First-principles data

crystal  symmetry  system  functional  remark  highest Γ-point phonon frequency [cm^-1]  measured
Ruddlesden-Popper barium orthostannate  -  applied [001]–[100] shear of +4.5%  CHGNet 0.3.0 (machine-learned potential)  without LO-TO splitting  519  -
Zn2Pb3Se2Te3  R3m, #160  using the Hg3Zn2Se2Te3 cell parameters  r²SCAN  without LO-TO splitting  231  -
Ru3Mn3NbTa2Ti3  Cmm2, #35  -  GGA-PBEsol  without LO-TO splitting  338  -
In2Sb2S3Se3  R3m, #160  biaxially strained by -1% in the (0001) plane  rVV10  without LO-TO splitting  261  -
MgBiS2I  C2/m  -  GGA-PBEsol  without LO-TO splitting  307  -
SnO2  Pbca  -  r²SCAN  without LO-TO splitting  766  SnO2 (rutile (cassiterite), P42/mnm): highest zone-centre phonon = 773 cm⁻¹ (Raman)
ScZrTaO6  P42nm  +1.2% biaxial strain in the (001) plane  GGA-PBEsol  without LO-TO splitting  798  -
AlSiSe  R-3m, #166  -  DFT-LDA  without LO-TO splitting  506  -
TiIrMgAl  F-43m  -  r²SCAN  without LO-TO splitting  372  -
SrCu2Te2  I4/mmm  +2.4% uniaxial strain along [100]  r²SCAN  without LO-TO splitting  141  -
Hg6CdTe7  R3m, #160  -  Stillinger-Weber (force field)  without LO-TO splitting  198  -
In3PAsSb  C2221  -  GGA-PBEsol  without LO-TO splitting  309  -
PbCa3S4  P4/mmm, #123  P = 4 GPa  r²SCAN  without LO-TO splitting  297  -
Sn2Pb2HgTe5  Imm2, #44  -  r²SCAN  without LO-TO splitting  116  -
AlB2-type ZrB2  P6/mmm  -  HISS  without LO-TO splitting  824  -
GaInO3  Cmc2_1, #36  -0.75% uniaxial deformation along [100]  rVV10  without LO-TO splitting  671  -